Calculated properties

Al2CuRu [No. 186] by LDA -> theoretical E_gap 0.00 eV
AuAg2RbS2 [No. 12], -0.8% biaxial strain in the (010) plane by HSE -> theoretical E_gap 2.54 eV
La2PtAgZn4 [Amm2] by MS0 -> theoretical E_gap 0.00 eV
BaMgF4 [Cmcm] by RS-DDH -> theoretical E_gap 12.02 eV [experiment: BaMgF4 (Cmc21): optical gap 9.5 eV (absorption onset from transmission and excitation spectra)]
Ta2VMo2 [R-3m] by SCAN+rVV10 -> theoretical E_gap 0.00 eV
Mo3Ti3C4N2 [No. 99], on the lattice of Ti3Ta3C4N2 by HSE -> theoretical E_gap 0.00 eV
ordered Sc0.5In0.5N [No. 129], -1.5% biaxial strain in the (001) plane by HSE -> theoretical E_gap 1.48 eV
ordered KCl0.5Br0.5 [No. 123] by PBEsol+D3(BJ) -> theoretical E_gap 4.95 eV
Ca2LiNTe [No. 123] by HSE12 -> theoretical E_gap 1.62 eV
RbCaH2F [P4/mmm], +1.6% uniaxial strain along [100] by DSH -> theoretical E_gap 6.18 eV
Y2SbTe [No. 123], on the lattice of In2SbTe by HSE -> theoretical E_gap 0.00 eV
Sr2PdAlGa2 [P-6m2] by vdW-DF2 -> theoretical E_gap 0.00 eV
In2Al3As3Bi2 [No. 160] by GGA-PBEsol -> theoretical E_gap 0.00 eV
NaClF [No. 139] by HSE -> theoretical E_gap 3.64 eV
stannite-type SnZnCu2S4, +2.25% uniaxial strain along [100] by r2SCANh -> theoretical E_gap 1.01 eV
Pb4MgSe4Te [Imm2], on the lattice of Hg4MgSe4Te by mBEEF (remark: doubtful: so small a gap may close between the k-points) -> theoretical E_gap 0.04 eV